Simulation summary

Experimentally, NaH (Fm-3m) has a cohesive energy of 91.7 kcal/mol (atomization energy per formula unit). r²SCAN predicts that NaH (sodium hydride) in P63/mmc, no. 194 has a cohesive energy of 1.94 eV/atom.
r²SCAN+rVV10 gives the (10-13) face of W7MoSe16 in P-6m2, no. 187 (remark: may be polar) an E_surf of 0.95 J/m².
GGA-PBEsol predicts that Ca5Sm2Rh in C2/m, no. 12 (wavelength: 633, thickness: 10) has a lowest plasma energy E_p over electric-field directions of 1.94 eV, a second-highest principal plasma energy divided by the highest of 0.97, a reflectance (633 nm) of 58 %, a localised surface plasmon Q factor (−ε_1/ε_2) for 633 nm light of 0.64, a L* of 78 and a red–green coordinate a* of 2.
In the lab, Fe2VAl (Fm-3m) shows a thermal conductivity of 27 W/(m K) (Heusler, 300 K). Boltzmann equation in the hybrid HSE06 predicts that L21 Fe2VAl (temperature: 300) has a HSE06 lattice thermal conductivity κ_lat at 300 K, averaged over x, y and z of 104.8 W/(m K), a smallest eigenvalue of κ_lat (HSE06, phonon BTE, T = 300 K) of 104.75 W/(m K), an anisotropy factor κ_lat(max)/κ_lat(min) at T = 300 K from the BTE with the HSE06 hybrid functional of 1.00, an average phonon linewidth-to-frequency ratio at 300 K from the Boltzmann transport equation with HSE06 of 0.10 % and a coherence (tunnelling) conductivity normalised to total κ_L at 300 K (HSE06 + BTE) of 0.00 %.
r²SCAN+rVV10 predicts that tetragonal scheelite BiVO4 in I41/a has a magnetic moment per atom of 0.00 Bohr magnetons per atom.
r²SCAN+D4 gives TiTaBi2 in P4mm, no. 99 a calculated density of 10.89 g/cm^3, a signed distance to the hull of all other phases (positive above) of 59 meV/atom and an electronic density of states at the Fermi level N(E_F) of 0.31 per eV per atom.
r²SCAN gives Mg3Ta6O11 in P-3m1, no. 164 (temperature: 300) a c-axis κ_lat at 300 K from first-principles Boltzmann transport (r²SCAN) of 14.10 W/(m K).
isotropic Eliashberg theory in r²SCAN predicts that Ba4As3 in I-43d, no. 220 (spin-orbit: if heavy) (remark: relaxed again to a volume 9% larger than its try's) has a r2SCAN-based isotropic Migdal–Eliashberg critical temperature corrected for spin-orbit interaction where applicable of 0.5 K.
Experiment gives CsCuO (Ama2) a volume of 25.60 Å³/atom (diffraction). r²SCAN+U predicts that CsCuO in I4/mmm, no. 139 has a cell volume per atom of 24.4 Å³/atom.
r²SCAN gives Rb2NaBiF6 in P21/c, no. 14 a calculated density of 4.75 g/cm^3, a signed distance to the hull of all other phases (positive above) of 11 meV/atom and a cohesive energy of 3.85 eV/atom.
r²SCAN+D4 predicts that AsTeSe4 in C2/m, no. 12 has a magnetic moment per atom of 0.00 Bohr magnetons per atom.
r²SCAN+rVV10 gives AgAlGeSe4 in I-4 a magnetic moment per atom of 0.00 Bohr magnetons per atom.
r²SCAN+rVV10 predicts that Cs2Rb2Te3S3 in P1 has a shear modulus of 10 GPa and an elastic modulus of 24 GPa.
r²SCAN gives the (101) surface of V2C in Pnma a workfunction of 3.80 eV.
GGA-PBEsol gives KPt3P in P4mm, no. 99 a calculated density of 12.31 g/cm^3, a signed distance to the hull of all other phases (positive above) of 69 meV/atom and an electronic density of states at the Fermi level N(E_F) of 0.20 per eV per atom.
r²SCAN gives Cs2YReN4 in Pmn21, no. 31 a ΔH_f of -0.83 eV/atom.
As measured, K2O (Fm-3m) has a density of 2.32 g/cm³ (cubic, 293 K, listed as specific gravity) and a cohesive energy of 2.73 eV per atom (atomization energy of the solid, per formula unit). r²SCAN gives antifluorite dipotassium monoxide a calculated density of 2.43 g/cm^3, a signed distance to the hull of all other phases (positive above) of -194 meV/atom and a cohesive energy of 2.68 eV/atom.
Boltzmann equation in PET-MAD, on a structure that the potential relaxed and DFT didn't predicts that Cs4GaAlBi4 in Pnma, no. 62 (temperature: 300) has a MLIP-BTE fraction of phonon thermal conductivity arising from intermode tunneling at 300 K of 26.50 %, a four-phonon scattering fraction for heat-carrying phonons at 300 K (BTE, MLIP) of 9.2 %, a cutoff MFP giving half of the total lattice thermal conductivity at 300 K by the BTE with a machine-learned force field of 14.6 nm, a lattice thermal conductivity κ_a at 300 K (Boltzmann transport, ML potential) of 0.25 W/(m K), a κ_L along b at 300 K (BTE, MLIP) of 0.27 W/(m K) and a phonon thermal conductivity along the c axis at 300 K from the BTE with an ML potential of 0.22 W/(m K).
r²SCAN gives Ge7Si in Pm, no. 6 a shear modulus of 52 GPa and an elastic modulus of 126 GPa.
r²SCAN+rVV10 gives the (0001) surface of ScSiSe3 in P-31m an E_surf of 0.14 J/m².
GGA-PBEsol gives Pd8SiS in P-4, no. 81 a calculated density of 10.48 g/cm^3, a signed distance to the hull of all other phases (positive above) of 29 meV/atom and an electronic density of states at the Fermi level N(E_F) of 0.54 per eV per atom.
r²SCAN predicts that GdMnFeO5 in Pbam has a shear modulus of 84 GPa and an elastic modulus of 218 GPa.
optB86b-vdW predicts that CaMg3BiSb2Te in R-3m, no. 166 has a ΔH_f of -0.66 eV/atom.
r²SCAN+DMFT at 600 K with U = 7.5 eV, J = 0.82 eV and a fixed double counting, paramagnetic, with an assumed rate for phonons gives Mn2NiAl2B2 in Cmmm, no. 65 (u: 7.5, j: 0.82, double counting: fixed, bands: r2scan, kelvin: 600) (remark: with mostly assumed scattering) a DMFT resistivity in the paramagnetic state at 600 K of 86 uOhm cm.
GGA-PBEsol predicts that YTh2H6 in Immm, no. 71 has a calculated density of 8.13 g/cm^3, a signed distance to the hull of all other phases (positive above) of 4 meV/atom and an electronic density of states at the Fermi level N(E_F) of 0.20 per eV per atom.
GGA-PBEsol gives Hf2ZrTcO in P4/mmm, no. 123 a cell volume per atom of 15.8 Å³/atom.
r²SCAN predicts that the (11-21) face of Ag2PdO3 in P63cm, no. 185 (remark: may be polar) has an E_surf of 0.88 J/m².
r²SCAN+rVV10 predicts that TlSbTe2 (thallium antimony ditelluride) in P21/c, no. 14 has a ΔH_f of -0.21 eV/atom.
r²SCAN gives Ag2NiO3 in Cm, no. 8 a ΔH_f of -0.50 eV/atom.
r²SCAN gives SrPbHg6Ti8O24 in R3, no. 146 a ΔH_f of -2.32 eV/atom.
r²SCAN predicts that CaLaO2 in I41/amd, no. 141 has a shear modulus of 69 GPa and an elastic modulus of 174 GPa.
GGA-PBEsol gives Ca3Ta2N4 in P-3m1, no. 164 a calculated density of 7.17 g/cm^3, a signed distance to the hull of all other phases (positive above) of 44 meV/atom and an electronic density of states at the Fermi level N(E_F) of 0.43 per eV per atom.